Formula, Symmetry, System, Theory, Result, experimental value
monoclinic Zn15Sn(CN2)16(010), "C2, monoclinic", -, r²SCAN, γ_surf 0.51 J/m2, -
tetragonal CaSnTe2 (calcium tin telluride), "P4/mmm, tetragonal", (110) surface, r2SCAN+rVV10, valence band maximum below the vacuum level 4.05 eV, -
monoclinic Sr4Bi6Se13 (strontium bismuth selenide), "P2_1/m, monoclinic", -, r2SCAN+rVV10, V/N 29.0 Å^3/atom, "volume 28.90 Å³/atom (293 K, diffraction)"
tetragonal Hf-Cu-Pb compound Hf2CuPb, "P4/nmm, tetragonal", -, r2SCAN+rVV10, V/N 21.0 Å^3/atom, -
monoclinic Sm-Rh-Sn compound Sm4RhSn4(001), "C2/m, monoclinic", -, r²SCAN, γ_surf 0.92 J/m2, -
Ta11Pd, Cmmm, -, r²SCAN, V/N 18.0 Å^3/atom, -
cubic InN(111), -, -, r2SCAN+rVV10, γ_surf 2.36 J/m2, -
trigonal NaLiHfZr3N6(2-1-14), "P3_112, trigonal", -, GGA-PBEsol, valence band maximum below the vacuum level 4.02 eV, -
CoPd5, Cmmm, -, r²SCAN, ρ_calc 11.29 g/cm³; cohesive energy per atom 4.22 eV atom⁻¹; D(E_F) 0.79 per eV per atom, -
monoclinic Ga6SbIO14F2(010), "C2/m, monoclinic", -, "G0W0@r2SCAN, with the vacuum from r2SCAN", G0W0 ionization potential 9.70 eV; electron affinity χ at the G_0W_0 level 6.46 eV, -
monoclinic K4Sc14Se21 (potassium scandium selenide), "C2/m, monoclinic", -, r²SCAN, formation energy from the elements -1.91 eV atom⁻¹, -
orthorhombic Ba4Cu7Sc2AlO6, "Imm2, orthorhombic", -, r²SCAN, formation energy from the elements -1.83 eV atom⁻¹, -